GGA-PBEsol gives omega-phase Zr (remark: doubtful) a Fermi-surface average of vF of 2.986 10⁵ m/s. GGA-PBE predicts that HfN (P6_3/mmc, no. 194) (remark: doubtful) has a Fermi-surface average of vF of 4.981 10⁵ m/s. GGA-PBE gives Ag a Fermi-surface average of vF of 14.19 10⁵ m/s. PW91 predicts that β-NiH has a Fermi-surface average of vF of 4.097 10⁵ m/s. DFT-LDA predicts that alpha-Hf (remark: doubtful) has a Fermi-surface average of vF of 3.421 10⁵ m/s. GGA-PBE predicts that L12 PdPt3 (remark: doubtful) has a Fermi-surface average of vF of 2.767 10⁵ m/s. AM05 predicts that TiVMnFe (P4mm, no. 99) has a Fermi-surface average of vF of 3.486 10⁵ m/s. GGA-PBEsol gives L21 FeCo2In a Fermi-surface average of vF of 5.556 10⁵ m/s and a largest local magnetic moment (spin contribution) of 2.776 Bohr magnetons. GGA-PBEsol predicts that ordered MnS0.5Se0.5 (P3m1, no. 156) (remark: not the ground state) has a Fermi-surface average of vF of 1.703 10⁵ m/s and a largest local magnetic moment (spin contribution) of 4.143 Bohr magnetons. GGA-PBE predicts that L11 NiCu (R-3m, no. 166) has a Fermi-surface average of vF of 3.551 10⁵ m/s and a largest local magnetic moment (spin contribution) of 0.144 Bohr magnetons. GGA-PBE gives MgSn (Pmmn, no. 59) (remark: doubtful) a Fermi-surface average of vF of 9.010 10⁵ m/s. PBE+D3(BJ) predicts that Janus PtSSe (P3m1) has a Fermi-surface average of vF of 4.036 10⁵ m/s. r2SCAN meta-GGA predicts that ZrN (P6_3/mmc, no. 194) (remark: doubtful) has a Fermi-surface average of vF of 4.638 10⁵ m/s. r2SCAN meta-GGA gives TaW2 (P-3m1, no. 164) (remark: doubtful) a Fermi-surface average of vF of 7.198 10⁵ m/s. rev-vdW-DF2 predicts that TaNbC (P3m1, no. 156) (remark: doubtful) has a Fermi-surface average of vF of 3.355 10⁵ m/s. GGA-PBEsol predicts that AuCu3-type LaPd3 has a Fermi-surface average of vF of 7.358 10⁵ m/s. RPBE+D3 predicts that InGaNAs (P3m1, no. 156) (remark: doubtful) has a Fermi-surface average of vF of 3.451 10⁵ m/s. AM05 predicts that InAlNSb (P3m1, no. 156) (remark: doubtful) has a Fermi-surface average of vF of 4.029 10⁵ m/s. DFT-LDA predicts that NbP (P-6m2) has a Fermi-surface average of vF of 3.115 10⁵ m/s. PW91 predicts that Cu3Pt (Pm-3m, no. 221) (remark: doubtful) has a Fermi-surface average of vF of 5.910 10⁵ m/s. DFT-LDA predicts that Ag3Ge (P-6m2, no. 187) (remark: doubtful) has a Fermi-surface average of vF of 10.85 10⁵ m/s. GGA-PBE predicts that GdEuO2 (R3m, no. 160) has a Fermi-surface average of vF of 1.973 10⁵ m/s and a largest local magnetic moment (spin contribution) of 6.747 Bohr magnetons. GGA-PBEsol gives TiCrSb2 (P-3m1, no. 164) a Fermi-surface average of vF of 2.319 10⁵ m/s, a modulus of rigidity (Hill average) of 52.06 GPa, an E_VRH of 132.8 GPa, a stiffness matrix element C11 of 141.8 GPa, a stiffness matrix element C12 of 75.04 GPa and a stiffness matrix element C13 of 78.96 GPa. vdW-DF-cx predicts that O'3-NaNiO2 (C2/m, no. 12) has a Fermi-surface average of vF of 1.420 10⁵ m/s and a largest local magnetic moment (spin contribution) of 0.716 Bohr magnetons. Experiment gives it an ordered moment of 1 μB (monoclinic Jahn-Teller distorted layered structure, powder, for Ni, neutron diffraction). revPBE predicts that Ti2SiGe (P-6m2) has a Fermi-surface average of vF of 3.141 10⁵ m/s. GGA-PBE predicts that B2 TiOs (remark: doubtful) has a Fermi-surface average of vF of 6.432 10⁵ m/s. WC predicts that GdTl3 (Pm-3m) has a Fermi-surface average of vF of 4.518 10⁵ m/s and a largest local magnetic moment (spin contribution) of 6.944 Bohr magnetons. GGA-PBEsol gives Fe3Ni (Cmmm, no. 65) a Fermi-surface average of vF of 2.871 10⁵ m/s and a largest local magnetic moment (spin contribution) of 2.494 Bohr magnetons. r2SCAN meta-GGA predicts that ZrCl (R-3m, no. 166) has a Fermi-surface average of vF of 2.353 10⁵ m/s. GGA-PBE predicts that ordered Hf0.5Zr0.5N (P-6m2, no. 187) (remark: doubtful) has a Fermi-surface average of vF of 4.726 10⁵ m/s. GGA-PBEsol gives CoTi (Pm-3m, no. 221) a Fermi-surface average of vF of 3.224 10⁵ m/s and a largest local magnetic moment (spin contribution) of 0.750 Bohr magnetons. GGA-PBEsol gives ZrSi (P6_3/mmc, no. 194) a Fermi-surface average of vF of 3.980 10⁵ m/s.